With r2SCAN+SOC, we obtain for Fr4AgBr3 (Cmmm, #65) a volume of 52.8 Å³/atom.
With PET-OMAD-S (machine-learned potential), we obtain for ordered PbGe0.5Si3.5 (R3m, #160) a volume of 23.7 Å³/atom.
With rVV10+SOC, we obtain for Mg2Hg2STe3 (Pmm2) a volume of 32.6 Å³/atom.
With GGA-PBEsol, we obtain for Mg6HgO7 (Immm, #71) a volume of 10.2 Å³/atom.
Calculations on NiPd5GeSi2 (Amm2, #38) with GGA-PBEsol yield a volume of 13.7 Å³/atom.
Calculations on Pt2AgAu (P2/m, #10) (+2% biaxial strain parallel to (001)) with SOGGA yield a volume of 15.9 Å³/atom.
Calculations on NiAs-type PdTe with HISS yield a volume of 21.2 Å³/atom. In the lab, it shows a volume of 21.17 Å³/atom (diffraction).
With HSE06 hybrid DFT, we obtain for InAl3Ga3P4Sb3 (Cm) (+3% biaxial strain in the (001) plane) a volume of 25.4 Å³/atom.
With HISS, we obtain for OsGe (P213, #198) a volume of 14.3 Å³/atom.
Calculations on YPt3P (I4mm, #107) with rev-vdW-DF2 yield a volume of 17.4 Å³/atom.
Calculations on Ru5Ni (P-6m2, #187) with r2SCAN meta-GGA yield a volume of 13.1 Å³/atom.
Calculations on GaAl2P3 (P3m1, #156) with PET-MAD-S 1.6+D3(BJ) (machine-learned potential) yield a volume of 20.1 Å³/atom.